First-principles data

Formula  Symmetry  System  Method  VBM depth below vacuum [eV]  experiment
Ga2S5  C2/m  (20-1) surface  r²SCAN+rVV10  5.9  -
(110)-oriented In2GeTe surface  I-42d  -  DFT-r2SCAN  4.8  -
Sr3Al2As4  C2/c  (101) surface  r²SCAN+rVV10  4.0  -
BiO2  C2/c  (110) surface  r²SCAN+rVV10  5.1  -
(100)-oriented cubic NiAs2 surface  -  non-spin-polarized  DFT-r2SCAN  4.9  -
(102)-oriented BeMgTe2 surface  I-42d  -  r²SCAN+rVV10  5.8  -
(010)-oriented AuKO2 surface  Pmmm  -  r²SCAN+rVV10  3.0  -
(201)-oriented ZrHf2N4 surface  Pnma  -  DFT-r2SCAN  5.1  -
(010)-oriented VCa3N3 surface  Cmcm  -  DFT-r2SCAN  2.3  -
(110)-oriented MnCaGe2O6 surface  C2/c  -  r²SCAN+U  5.8  -
(100)-oriented RuZnLaSrO6 surface  P21  -  DFT-r2SCAN  4.4  -
(111)-oriented Cs2N2F surface  C2/m  -  DFT-r2SCAN  1.2  -
(001)-oriented monoclinic MoRb2O4 surface  -  -  DFT-r2SCAN  6.6  -
(11-20)-oriented Ga4CdP4S surface  R3m  -  r²SCAN+rVV10  5.7  -
rutile TiO2  P42/mnm  (110) surface  DFT-r2SCAN  7.6  ionisation energy = 8 eV ((110) face)
(10-11)-oriented Nb2Ca3O8 surface  R-3m  -  DFT-r2SCAN  5.7  -
(010)-oriented AuCuS surface  Cmcm  -  DFT-r2SCAN  5.3  -
(010)-oriented In3YN4 surface  Cm  -  DFT-r2SCAN  4.6  -
SrTa2O6  Pbcn  (010) surface  DFT-r2SCAN  7.3  -
(100)-oriented pyrite-type MgSe2 surface  -  -  r²SCAN+rVV10  5.7  -
(0001)-oriented MoSc6O12 surface  R-3  -  DFT-r2SCAN  7.0  -
(13-1)-oriented CaGeN surface  C2/m  -  DFT-r2SCAN  2.9  -
(11-24)-oriented NiAs-type BaO surface  -  -  DFT-r2SCAN  3.1  BaO (Fm-3m): ionisation energy = 5 eV (photoemission threshold)
(2-1-12)-oriented GaBaIO6 surface  P312  -  DFT-r2SCAN  6.2  -